DFT results

According to SevenNet-0 (machine-learned potential), hexagonal Nb₂CO in P6̄m2 (remark: without LO-TO splitting) has an ω_max(Γ) of 516 cm⁻¹.

According to HSEsol, rhombohedral As₃P(101̄1) surface in R3̄m (5.4 Å thin film) has an E_vac − E_CBM of 3.9 eV.

According to r²SCAN, a nanosheet of WTe₂ has an ionisation energy of 4.9 eV.

According to GGA-PBEsol, monoclinic IrCu₅Al₄(010) surface in C2/m (6.0 Å thin film) has an average DOS within approximately ±0.2 eV of the Fermi level of 0.435 states/eV per atom.

At the GGA-PBEsol level, tetragonal TiAu₂(110) surface in I4/mmm (4.8 Å thin film) shows a magnetic moment per atom of 0.0 Bohr magnetons per atom.

At the GGA-PBEsol level, Cu at the Zn position (CuZn) in rhombohedral CdZnS₂ in R3m (on 1 of 7 sublattice sites) (remark: doubtful: the moment doesn't fit the electron count, so bands are partly filled on this k-mesh) shows a net magnetic moment of the simulation cell (spin only) of 0.804 Bohr magnetons and a maximum local spin moment of 0.238 Bohr magnetons.

According to MS2, zinc-blende AlP in F-43m has an average volume per atom of 21 Å^3/atom.

At the GGA-PBEsol level, a slab model of the (0001) surface of Ni₂In₃ (≈10 Å thick, In → Ga substitution at the outermost In sites) shows an average DOS within approximately ±0.2 eV of the Fermi level of 0.410 states/eV per atom.

At the WC level, trigonal AuCuSn₂(101̄0) surface in P3̄m1 (14.7 Å thin film) shows a surface energy γ of 1.0 J/m².

At the GGA-PBEsol level, monoclinic PdNiSi₂(001) surface in P2₁/m (17.5 Å thin film) shows a mean nearest-neighbour distance of 2.312 Å, a film thickness t from the outermost nuclear positions of 16.34 Å and a shortest interatomic distance of 2.264 Å.

According to PET-MAD-S 1.6 (machine-learned potential), a neutral Hf vacancy (VHf) in trigonal Ti₂HfCN₂ in P3̄m1 (24-site supercell, all Δμ = 0 relative to the elemental phases) has a formation enthalpy of 3.6 eV.

At the GGA-PBEsol level, FeCr2O4 in Fd-3m shows a lattice constant a of 8.270 Å. As measured, it has a = 8.36 Å (chromite, spinel, natural chromite at 0% Al2O3).

At the LDA level, a sheet of InGaSSe in R3m (3 layers) (remark: doubtful) shows an E_vac − E_CBM of 5.4 eV.

According to r²SCAN, a neutral H interstitial in Y2Sc2InN5 in C2/m (30-atom cell) has a calculated maximum gap around the Fermi energy of 1.221 eV and a calculated gap between the highest occupied and lowest unoccupied levels of 0.000 eV.

At the GGA-PBEsol level, MnP-type PtSi(001) surface (9.0 Å thin film) shows an E_vac − E_F of 4.9 eV. Experimentally, PtSi (Pnma) has a work function of 5.4 eV (300 K).

According to HSE06, the (11-20) surface of In4AlP3As2 in R3m (4.2 Å film) has an E_vac − E_CBM of 3.3 eV.

According to HSE06, rhombohedral GaAl₄P₅(112̄0) surface in R3m (5.8 Å thin film) has a calculated minimum direct energy gap of 1.175 eV.

According to non-SCC DFTB+LJ (tight binding), a sheet of BN in Fmm2 (2 layers) has a calculated minimum direct energy gap of 3.841 eV. Experiment gives BN (hexagonal layered, P63/mmc) a smallest direct gap of 6.36 eV (film, 300 K, photocurrent excitation spectroscopy).

According to GGA-PBE, monoclinic CaSc₂ZrO₆(010) surface in P2₁/c (7.7 Å thin film) (remark: doubtful: it includes the strain energy of another functional's geometry) has a surface energy γ of 0.7 J/m².

According to GGA-PBEsol, tetragonal Sn₂Pb₂Se₃S in I4/mmm has a calculated electronic band gap of 0.0 eV.

At the revPBE level, cubic V₆CoNi in Pm3̄ shows an average volume per atom of 13 Å^3/atom.

At the GGA-PBE level, δ′-NbN in P63/mmc shows an average volume per atom of 11 Å^3/atom. In experiments on NbN (P63/mmc), the volume is 10.55 Å³/atom (diffraction).

According to HSE06, tetragonal CaC₂(001) surface in I4/mmm (6.3 Å thin film) has a calculated minimum direct energy gap of 3.784 eV.

According to GGA-PBEsol, trigonal GaAl₂PAs₂(112̄0) surface in P3m1 (5.9 Å thin film) has an ionisation energy of 5.4 eV.